Ag1 Ir4 Rh2 (space group No. 38)
functional: DFT (PBEsol)
cell volume per atom: 14.2 Å³/atom

Heusler CeCu2In, neutral Cu-on-Ce antisite, 32-atom cell
functional: BEEF-vdW
maximum local spin moment: 0.650 μB

Al2 As1 B1 P2 (space group No. 119)
functional: DFT (PBEsol)
conduction-band effective mass: 0.31 m0

B2 Co5 Ni1 (space group No. 31)
functional: DFT (PBEsol)
cell parameter a: 6.530 Å
lattice parameter b: 5.121 Å
c-axis lattice parameter: 4.321 Å

As1 Ge3 P2 (space group No. 12), 2D sheet, 1 layer
functional: r2SCAN+D3(BJ)
remark: doubtful
conduction-band effective mass: 0.26 m0

V<sub>2</sub>GaC MAX phase, iron on the vanadium site, 6.25% Fe
functional: PBEsol+DMFT
largest paramagnetic-state d-shell local moment at long times: 0.749 μB
highest instantaneous on-site magnetic moment of the d electrons: 1.932 μB

Pb4SnS3Se2 (space group Imm2), neutral Sn-on-S antisite (site 3 of 3), 30-atom cell, from the pure elements
functional: DFT-LDA
remark: doubtful: it includes the strain energy of another functional's geometry
defect formation energy: 2.46 eV

Al1 Ti2 W1 (space group No. 123), zinc on the aluminum site, 1 in 8
functional: r2SCAN meta-GGA
density of electronic states g(E) within roughly 0.4 eV on either side of the Fermi level: 0.637 states/eV per atom

In5Ga3Te8 (space group I4/mmm), neutral In-on-Te antisite (next to 1 Ga and 5 In), 32-atom cell, from the pure elements
functional: HSE06 hybrid DFT
remark: doubtful: it includes the strain energy of another functional's geometry
defect formation energy: 0.99 eV

ordered W<sub>0.8</sub>Mo<sub>0.2</sub>Si<sub>2</sub> (space group No. 12)
functional: r2SCAN+rVV10
remark: doubtful: it includes the strain energy of another functional's geometry
enthalpy of formation: -0.37 eV per atom

(001)-oriented Au5 Cu6 Pt1 surface (space group No. 71), 11.8 Å film
functional: DFT (PBEsol)
workfunction: 4.90 eV

Be2 F8 Na1 Rb3 (space group No. 164), neutral fluorine monovacancy (5-fold site), 28-atom cell
functional: DFT (PBEsol)
calculated maximum gap around the Fermi energy: 4.718 eV
calculated occupied-unoccupied gap: 0.165 eV

(100)-oriented ordered Ga<sub>0.5</sub>Al<sub>0.5</sub>P surface (space group No. 12), 19.3 Å film
functional: HSE06 hybrid DFT
ionisation energy: 5.09 eV

Al1 N1 Ti2 (space group No. 194)
functional: r2SCAN meta-GGA
density of electronic states g(E) within roughly 0.4 eV on either side of the Fermi level: 0.424 states/eV per atom

Ag1 Au2 Zn1 (space group No. 123)
functional: HSE06 hybrid DFT
calculated electronic band gap: 0.00 eV

(10-10)-oriented As1 Fe3 surface (space group No. 194), 4.3 Å film
functional: mBEEF
density of electronic states g(E) within roughly 0.2 eV on either side of the Fermi level: 0.577 states/eV per atom
spin polarization P close to the Fermi level: -33.39 %
maximum local spin moment: 2.711 μB

Ca1 O3 Rh1 (space group No. 63)
functional: DFT (PBEsol)
density of electronic states g(E) within roughly 0.4 eV on either side of the Fermi level: 0.479 states/eV per atom
spin polarization P close to the Fermi level: -20.44 %
maximum local spin moment: 0.545 μB

(010)-oriented As3 Ga1 In3 P1 surface (space group No. 8), 4.2 Å film
functional: r2SCAN meta-GGA
ionisation energy: 5.44 eV

Cd3 Mg3 S2 Se4 (space group No. 8), neutral magnesium monovacancy (site 2 of 3), 36-atom cell
functional: r2SCAN+rVV10
total spin magnetic moment of the cell: 2 μB
maximum local spin moment: 0.321 μB

Ba2 Bi2 O7 (space group No. 74), germanium on the bismuth site (site 1 of 2), 1 in 8
functional: r2SCAN meta-GGA
cell parameter a: 7.953 Å
lattice parameter b: 10.96 Å
c-axis lattice parameter: 8.099 Å
doped-site bond distance d<sub>avg</sub>, averaged over the 6 nearest neighbours: 1.939 Å
change in cell volume per atom: -2.344 %

O6 Sr1 Te1 Zr1 (space group No. 149), neutral zirconium self-interstitial, 27-atom cell
functional: r2SCAN meta-GGA
largest host-atom relaxation distance: 0.483 Å

(100)-oriented B2 Ta1 surface (space group No. 141), 4.8 Å film
functional: HSE06 hybrid DFT
remark: doubtful: it includes the strain energy of another functional's geometry
surface energy γ: 2.91 J/m²

As6 In7 Sb1 (space group No. 1)
functional: DFT (PBEsol)
calculated occupied-unoccupied gap: 0.000 eV

(100)-oriented Ge1 La1 P1 Pd1 surface (space group No. 129), 10.4 Å film
functional: vdW-DF-cx
remark: doubtful: it includes the strain energy of another functional's geometry
surface energy γ: 1.41 J/m²

Ge1 In1 Te3 (space group No. 148), 2D sheet, 1 layer
functional: HSE06+D3
calculated direct band gap: 1.662 eV
hole effective mass (harmonic mean over directions): 0.267 m0

Co2 Fe9 Mo3 (space group No. 38)
functional: EAM (force field)
cell volume per atom: 12.3 Å³/atom

B2 C1 Rh2 U1 (space group No. 69)
functional: AM05
magnetization M: 0.29 μB/atom

C1 Co1 Y1 (space group No. 131)
functional: DFT (PBEsol)
density of electronic states g(E) within roughly 0.4 eV on either side of the Fermi level: 0.694 states/eV per atom
spin polarization P close to the Fermi level: -21.09 %
maximum local spin moment: 0.300 μB

Al3 Ga4 P3 Sb4 (space group No. 160)
functional: DFT (PBEsol)
Hill shear modulus: 33.70 GPa
E<sub>Hill</sub>: 85.55 GPa
C<sub>11</sub>: 108.9 GPa
C<sub>12</sub>: 40.84 GPa
C<sub>13</sub>: 32.27 GPa

K1 S2 Tm1 (space group No. 166)
functional: DFT (PBEsol)
cell volume per atom: 24.6 Å³/atom
measured: volume = 24.92 Å³/atom (293 K, diffraction)

(10-10)-oriented D019 WIr<sub>3</sub> surface (space group No. 194), 4.8 Å film
functional: DFT-LDA
remark: doubtful: it includes the strain energy of another functional's geometry
surface energy γ: 3.79 J/m²

Ta3Mo8 (space group C2/m)
functional: EAM (force field)
compression modulus: 245 GPa